Simulation summary

Formula  Symmetry  Case  experimental value  Method  Remark  Result
calcium gallium sulfide  #66  free carriers (electrons)  -  HSE06+SOC  -  Seebeck coefficient at 300 K (doping 1e+21 per cm³) -34 μV/K
PtAg3  P4/mmm  -  -  r2SCAN  -  field gradient Vzz (Pt) 2.61 ×10²¹ V/m²; field gradient's asymmetry (Pt) 0.00
anti-K2NiF4-type Ca4Bi2O  -  hole transport  -  r2SCAN+SOC  The undoped crystal's own electrons and holes change the coefficient by 10 μV/K or more up to 10¹⁸ per cm³ at 900 K, and the second set's often at heavier doping and lower temperature too. Those values hang on the gap, and on giving electrons and holes the same relaxation time. r2SCAN usually makes a gap too narrow. HSE06 gives these bands a gap of 0.87 eV  highest power factor over relaxation time (900 K) 20 ×10¹⁰ W/(m K² s)
non-crystalline ZnSnO3  -  Sn-site Mn, site-to-site average  -  HSE06  this method missed its lab check; a learned potential made the glass; only 1 of 6 sites gave a value  vertical level above valence band (charge 0 to +1) -0.28 eV; vertical level below conduction band (charge 0 to +1) 2.72 eV
Sr2ZnBiN  P21/m  -  -  r2SCAN+rVV10 shifted to the HSE06 gap  -  calculated onset above band gap 0.22 eV; onset of direct absorption at 10 per μm 2.15 eV
scandium carbodiimide  #167  Sc-site Mn, at the chemical potentials of the host's decomposition phases  -  r2SCAN with HSE06 band edges  -  formation energy with Fermi level in mid gap 1.02 eV
Lu(OH)2Cl  #62  at T = 300 K  -  r2SCAN+rVV10  -  four phonon percent of heat carrying phonons scattering 7; tunnelling percent of conductivity 4
a-Zr-Ni-Mo (36 at.% Ni and 8 at.% Mo, balance Zr)  -  -  -  r2SCAN  a learned potential made the glass; the density missed its lab check  Young's modulus 68.147 GPa; mean coordination by solid-angle shells 12.270; mean bond length by solid-angle shells 2.948 Å
Ni0.25Mg0.75TiO3  R-3  random alloy  -  r2SCAN+U  -  mixing energy -1.0 meV/atom; interaction parameter -0.026 eV per shared site; net spin moment 0.00 μB/atom
KCuVCl5  #15  -  -  r2SCAN+U shifted to the HSE06 gap  -  refractive index at 589 nm (along b) 2.00; refractive index at 589 nm (at 21° from a) 2.02; refractive index at 589 nm (at 42° from c) 2.73
Ca8CuAu2  #8  -  -  r2SCAN  -  quadrupole coupling size (Au) 196 MHz; highest NQR line (Au) 99.8 MHz
HTeSe2  #12  -  -  r2SCAN+rVV10  -  daylight through a 10 nm film 37 %
La2HfO5  #15  -  -  GW (G0W0 from r2SCAN)  -  calculated band gap 5.25 eV
caesium silver antimony chloride double perovskite  #225  -  volume = 30.32 Å³/atom (213 K, diffraction)  revTPSS  -  volume 31.0 Å³/atom
α-Mg2V2O7  P21/c  electrons  -  HSE06+SOC  The electrons are so heavy that they may hop rather than move in bands, which the calculation assumes  highest power factor over relaxation time (300 K) 3.5 ×10¹⁰ W/(m K² s); highest power factor over relaxation time (600 K) 3.7 ×10¹⁰ W/(m K² s); highest power factor over relaxation time (900 K) 3.6 ×10¹⁰ W/(m K² s)
V3Fe4Al  #47  -  -  r2SCAN  -  elastic constant (C12) 42.9 GPa; elastic constant (C13) 40.4 GPa; elastic constant (C23) 28.8 GPa
Sr6Y2Ga4O15  #5  Y-site Eu, in the growth regime where the defect forms most readily  -  r2SCAN with HSE06 band edges  -  formation energy with Fermi level in mid gap 0.11 eV
Sr2TaMoO6  Fm-3m  -  -  r2SCAN+SOC  -  magnetic anisotropy constant 0.20 MJ/m³; magnetic anisotropy energy 0.17 meV per magnetic atom
Mg3Nb2O8  Cmce  Nb on Mg's site, site 4a at 0 0 0  -  r2SCAN with HSE06 band edges  -  emission width at 300 K (hole capture at charge +1) 0.61 eV
Ca2Au6Sn  #164  -  -  r2SCAN  -  quadrupole coupling size (Au) 123 MHz; highest NQR line (Au) 61.4 MHz
Dy2Au2In  P4/mbm  -  -  r2SCAN  -  field gradient Vzz (Au) 20.2 ×10²¹ V/m²; field gradient's asymmetry (Au) 0.62; quadrupole coupling size (Au) 267 MHz; highest NQR line (Au) 142 MHz
C4H4O4N2  #14  -  -  r2SCAN+rVV10  -  rms displacement along one axis at 0 K (C) 0.070 Å; rms displacement along one axis at 0 K (H) 0.141 Å; rms displacement along one axis at 0 K (O) 0.086 Å; rms displacement along one axis at 0 K (N) 0.067 Å
Ca contact on InAlAs2 (001)  -  -  -  r2SCAN  -  interface energy -2.67 J/m²
ZrFe5Ga7  #44  -  -  r2SCAN+SOC  -  magnetic anisotropy energy 0.020 meV per magnetic atom; magnetic anisotropy field 0.30 T; magnetic hardness parameter 0.46; bound on the energy product 100 kJ/m³
Ti5FeNi4  #123  -  -  r2SCAN+SOC  -  magnetic anisotropy constant -0.052 MJ/m³; magnetic anisotropy energy -0.014 meV per magnetic atom
Ba6PtAu2O  P21/c  197Au Mössbauer spectrum  -  r2SCAN  -  quadrupole splitting (Au) 1.02 mm/s; field gradient Vzz (Au) 9.40 ×10²¹ V/m²; field gradient's asymmetry (Au) 0.35
CrRh  #65  -  -  r2SCAN+SOC  -  magnetic anisotropy constant 0.27 MJ/m³; magnetic anisotropy energy 0.046 meV per magnetic atom
IGZO  #160  Zn-site Cr  -  r2SCAN with HSE06 band edges  -  zero phonon line (electron capture at charge +3) 2.29 eV; relaxation energy (electron capture at charge +3) 0.91 eV; mean phonon energy (electron capture at charge +3) 75 meV; lower bound on the Huang Rhys factor (electron capture at charge +3) 12.2; classical barrier to nonradiative capture (electron capture at charge +3) 0.53 eV; emission peak if radiative (electron capture at charge +3) 1.39 eV
Tm3Sb  #86  -  -  r2SCAN+rVV10  -  energy above hull 16 meV/atom
RbZn2(HPO4)(PO4)  P-1  at 300 K  -  r2SCAN  -  lattice thermal conductivity within one 100 nm grain (a) 1.0 W/(m K); lattice thermal conductivity within one 100 nm grain (b) 0.96 W/(m K); lattice thermal conductivity within one 100 nm grain (c) 0.87 W/(m K)
tetragonal Ba2TiSi2O8 (100) on top of cubic C (111)  -  -  -  r2SCAN+rVV10  -  shortest distance across 2.82 Å
Ba7Zr(BO3)6  R-3  O vacancy, site 18f at 0.04 0.87 0.17  -  HSE06  -  transition level below conduction band (-1/-2) 0.14 eV